First-principles data

GGA-PBE gives ReO3-type MoO3 (Pm-3m) (non-spin-polarized) a volume of 13.9 A^3/atom. Measurements on MoO3 (Pnma) find a volume of 12.69 Å³/atom (diffraction).

r²SCAN+rVV10 gives As2GdTeTh2 (P6_3/mmc) a bulk modulus K of 90 GPa.

r²SCAN predicts that Ba4Cl2Se3 (R-3m) has a ΔEf of -2.55 eV/atom.

r²SCAN+rVV10 predicts that Cs3PdSb (Cmcm) has a ΔEf of -0.40 eV/atom.

HSE06 predicts that AgAu3Rb4 (Im-3m) has a calculated electronic band gap of 0.00 eV.

r²SCAN+rVV10 gives PbF3 (P42/mcm) a net spin moment of 0.00 μB per atom.

r²SCAN+rVV10 predicts that RbOH·H2O (Cmc2_1) has a ΔEf of -1.31 eV/atom. Measurements on RbOH(H2O) (phase not stated) find a formation enthalpy of -177.8 kcal/mol (298 K).

r²SCAN+rVV10 predicts that CoP3 (Im-3) has a ΔEf of -0.53 eV/atom. In the lab, CoP3 (Im-3) shows a formation enthalpy of -204.6 kJ/mol (298 K).

r²SCAN predicts that Heusler Ru2TaGa (Fm-3m) has a ΔEf of -0.66 eV/atom.

r²SCAN predicts that cubic Na3Sb has a shear modulus of 13.5 GPa and a Young modulus of 34 GPa.

r²SCAN gives Ca2INaO6 (P2_1/c) a calculated electronic band gap of 3.79 eV.

GGA-PBE predicts that AlCaGdO4 (C2/m) has a net spin moment of 0.00 μB per atom.

PBEsol, quasi-harmonic to first order predicts that LuIrBe (P63/mmc) has a direction-averaged linear CTE at 300 K from PBEsol of 8.6 ppm/°C, a linear thermal expansivity α averaged from 300 K to 1000 K using the PBEsol functional of 9.3 ppm/°C, an average Grüneisen parameter at 300 K (PBEsol) of 1.41 and an αV BT (300 K, PBEsol) of 3.19 MPa/K.

HSE06 predicts that KY5Ag4O10 (P-3m1) has a calculated electronic band gap of 3.93 eV.

r²SCAN gives Co4Hf3Sn (P4/mmm) a D_calc of 11.85 g/cm³, an energy above the convex hull of competing phases of 29 meV/atom, an atomization energy per atom of 5.53 eV/atom and a DOS at the Fermi level of 0.30 per eV per atom.

a learned potential, on a structure that the potential relaxed and DFT didn't predicts that Ba3Ge2Li4N6 (C2/m) has a volume after relaxation with a machine-learning interatomic potential instead of DFT of 14.58 A^3/atom, a MLIP formation energy (MLIP-relaxed structure, no DFT relaxation) of -0.547 eV/atom and a MLIP energy above competing phases (MLIP-relaxed structure, no DFT relaxation) of 102 meV/atom.

r²SCAN+rVV10 gives Ba3Sb2 (R-3c) a D_calc of 4.25 g/cm³ and an atomization energy per atom of 3.64 eV/atom.

DD-r²SCANH with spin-orbit coupling gives Li2HfTeO6 (R3) a calculated electronic band gap of 6.38 eV. Experimentally, it has a band gap of 3.98 eV (powder).

r²SCANh gives Li2BeGeO4 (Pc) a calculated electronic band gap of 6.46 eV.

GGA-PBEsol predicts that LuO4Ta (P2_1) (compare: structure) has a GGA-PBEsol atomic volume of 11.08 A^3/atom and a PBEsol formation energy of -3.249 eV/atom. As measured, LuO4Ta (P2/c) has a volume of 11.92 Å³/atom (diffraction).

r²SCAN gives Ge2Mn2U (I4/mmm) a largest local moment of 3.54 μ_B, a volume magnetization μ0M of 0.00 T, an absolute value of the spin polarization at EF of 0.0 % and a min(E_non-FM) − EFM of -106 meV per magnetic atom. As measured, it has a net moment of 1.2 μB/atom (roughly, at a low temperature, by pulsed-field magnetisation, on a single crystal).

r²SCAN gives BaCr3S3 (P6_3/m) a ΔEf of -1.13 eV/atom.

HSE06 gives Al3LiP2S2 (P-4m2) a calculated electronic band gap of 2.90 eV.

r²SCAN predicts that YPtSn (P-62m) has a D_calc of 10.30 g/cm³, an energy above the convex hull of competing phases of -154 meV/atom, an atomization energy per atom of 5.54 eV/atom and a DOS at the Fermi level of 0.30 per eV per atom.